{"compound": "Bi1 O3 Rb2 Tl1", "space_group": "P213", "method": "r2SCAN+rVV10", "net moment [μB per atom]": 0.00}
{"compound": "Cl6 I2 Sn1", "space_group": "C2/m", "method": "optB86b-vdW", "energy of formation [eV per atom]": -0.68}
{"compound": "As2 Zn1", "space_group": "I4122", "method": "r2SCAN+rVV10", "net moment [μB per atom]": 0.00}
{"compound": "Cl1 O12 Re3 Sr2", "space_group": "P-1", "method": "r2SCAN", "energy of formation [eV per atom]": -2.23}
{"compound": "S2 Sb2 Se1", "space_group": "P21/m", "method": "PBEsol", "energy of formation [eV per atom]": -0.25}
{"compound": "Li1 Pb3", "space_group": "Pm-3m", "method": "PBEsol with the coupling to phonons, with spin-orbit coupling", "Sommerfeld coefficient γ, with spin-orbit coupling [mJ/(mol K²)]": 11.71}
{"compound": "Cu1 P1 Zr4", "space_group": "P4/mcc", "method": "PBEsol", "coherence length without defects [nm]": 141, "product of λ and the phonons' mean square energy [meV²]": 179, "spread of the superconducting gap over the Fermi surface [%]": 44, "London penetration depth without defects [nm]": 80, "logarithmic mean energy of the phonons that couple [meV]": 15.7}
{"compound": "H4 Li2 Mg1", "space_group": "Imma", "method": "r2SCAN", "electronic permittivity by r2SCAN": 3.33}
{"compound": "LiSr4B3N6", "space_group": "Im-3m", "method": "r2SCAN", "volume [Å³ per atom]": 14.7, "experiment": "volume 14.80 Å³/atom (diffraction)"}
{"compound": "Ge1 O4 W1", "space_group": "P2/c", "method": "r2SCAN+rVV10", "density [g/cm³]": 6.55, "energy above competing phases [meV/atom]": 157, "cohesive energy [eV/atom]": 5.86}
{"compound": "ordered ZrTe2.5S0.5", "space_group": "Pm", "method": "r2SCAN+D4", "density [g/cm³]": 6.09, "energy above competing phases [meV/atom]": 63, "states at Fermi level [per eV per atom]": 0.15}
{"compound": "F1 O1 Sb1", "space_group": "R3", "method": "r2SCAN+D4", "net moment [μB per atom]": 0.00}